First-principles data

According to LAK, GeCu2O4 (Fddd) (remark: not the ground state) has a max. atomic spin moment m_s of 0.696 μB. Experiment gives GeCu2O4 (I41/amd) an ordered moment of 0.89 μB (for Cu, 2 K, neutron powder diffraction).
At the r2SCAN level, Sc2MnS4 (C2/m) shows a max. atomic spin moment m_s of 4.417 μB. In experiments on Sc2MnS4 (cubic spinel, Fd-3m), the ordered moment is 5.27 μB (single crystal, for Mn, 1.38 K, single-crystal neutron diffraction refinement).
At the LDA level, the (100) surface of TlCuBiCl6 (C2) (10.4 Å film) shows a max. atomic spin moment m_s of 0.449 μB.
At the LDA level, a free-standing 2D crystal of GeTiSe3 (R-3) (2 layers) shows a max. atomic spin moment m_s of 0.000 μB.
At the PBEsol level, the TlMnSbI6(11-20) surface (P312) (7.5 Å film) shows a max. atomic spin moment m_s of 4.313 μB.
According to HISS, the NbMnIrAl(110) surface (F-43m) (8.6 Å film) has a max. atomic spin moment m_s of 4.342 μB.
At the r²SCAN+rVV10 level, a substitutional Cr impurity at the Cu site in güggenite (MgCu2O3) (1 in 16) shows a max. atomic spin moment m_s of 2.500 μB.
According to HSE06, the RbErO2(11-20) surface (R-3m) (3.4 Å film) has a max. atomic spin moment m_s of 2.956 μB.